DFT results

As measured, Si0.5Ge0.5 (alloy, amorphous) has an optical gap of 1.45 eV (film, hydrogenated a-Si,Ge:H, about 50 at.% Ge, glow discharge, Tauc plot). We ran HSE03 on ordered Si0.5Ge0.5 (space group No. 44) and found that its calculated widest gap near the Fermi level is 0.757 eV and its calculated gap between filled and empty levels is 0.757 eV.

We ran PBEsol on a Cl dopant on an O site (site 1 of 8) in ordered Zr0.25Ti0.75O2 (space group No. 8) (1 in every 24 substituted) and found that its calculated widest gap near the Fermi level is 2.488 eV and its calculated gap between filled and empty levels is 0.000 eV.

When a neutral Cu interstitial in In2Ga2AlP5 (space group Cm) (30-atom cell) is calculated with PBE+D3, the calculated widest gap near the Fermi level is 1.258 eV and the calculated gap between filled and empty levels is 0.000 eV.

Experimentally, undoped ZnSnO3 (R-3) has a band gap of 3.7 eV (powder, optical absorption). When a Bi dopant on a Sn site in zinc tin trioxide (space group No. 155) (1 in every 8 substituted) is calculated with PBEsol, the calculated widest gap near the Fermi level is 0.819 eV and the calculated gap between filled and empty levels is 0.000 eV.